Compound, Space group, Case, Theory, Remark, Result, lab value
rock-salt BaSe, Fm-3m, -, r2SCAN meta-GGA, -, ν_VRH 0.253; polycrystalline longitudinal elastic wave velocity vl 3.762 km/s; polycrystalline transverse sound velocity 2.163 km/s; θD^el 215.2 K, -
YHf2TaO8, I-4, -, MACE-MPA-0 (machine-learned potential), -, elastic stiffness constant C11 325.8 GPa; elastic stiffness constant C12 105.6 GPa; elastic stiffness constant C13 90.72 GPa; elastic stiffness constant C33 276.7 GPa; elastic stiffness constant C44 19.52 GPa, -
Y3TlZnP4, "P-43m, no. 215", uniaxial strain ε = +1.6% along [111], SevenNet-0 (machine-learned potential), -, "elastic strain energy 0.251 meV per atom; σ (uniaxial, tension positive) 0.152 GPa", -
ScIn2AlO6, "R3, no. 146", uniaxial strain ε = +2% along [0001], MACE-MPA-0 (machine-learned potential), -, cell volume per atom 11.7 Å³ per atom, -
AuAgPb6, "R-3m, no. 166", -, LAK, -, N(E) within ~0.2 eV of EF 0.415 states/eV per atom, -
K2SnF4, "I4/mmm, no. 139", -, DFT (PBEsol), -, formation energy from the elements -2.47 eV atom⁻¹, -
ZrNCl, -, "2D sheet, in-plane uniaxial ε = +0.75%, ⊥ shortest lattice translation", SevenNet-0 (machine-learned potential), -, elastic strain energy 0.306 meV per atom; uniaxial stress as force per unit width (positive for tension) 0.680 N/m, -
RuIr, P-6m2, -1% biaxial strain in the (0001) plane, DFT (PBE), -, cell volume per atom 13.9 Å³ per atom, -
Ga2TeSe, P-3m1, -0.75% uniaxial strain along [1-100], PBE+D3(BJ), -, average strain perpendicular to the loading direction 0.170 %, -
θ-Al2O3, "C2/m, no. 12", -4.5% biaxial strain parallel to (001), r2SCAN meta-GGA, -, cell volume per atom 8.8 Å³ per atom, unstrained Al2O3 (C2/m): volume 9.37 Å³/atom (diffraction)
Li2InCl5, "I4/m, no. 87", -, DFT (PBE), -, cell volume per atom 23.2 Å³ per atom, -
Ga5P2As2Sb, "I-4m2, no. 119", keeping the In5P2As2Sb lattice, DFT (PBEsol), -, avg. NN distance rNN 2.616 Å; average of the 4 shortest interatomic distances from the Ga site 2.639 Å, -
SnGe2SiO8, "Immm, no. 71", -, HSE06@PBE, -, calculated min. direct gap 3.428 eV, -
Ga3CeO4, "Amm2, no. 38", P = 15 GPa, HSE06 hybrid DFT, -, net magnetic moment μ 0.11 μ_B/atom, -
Pb2TiSnO6, "I4/m, no. 87", +0.5% biaxial strain parallel to (110), SevenNet-0 (machine-learned potential), -, cell volume per atom 13.3 Å³ per atom, -
HgP2, "P21/c, no. 14", keeping the ZnP2 lattice, PBE+D3, doubtful, electron band mass 0.66 m0, -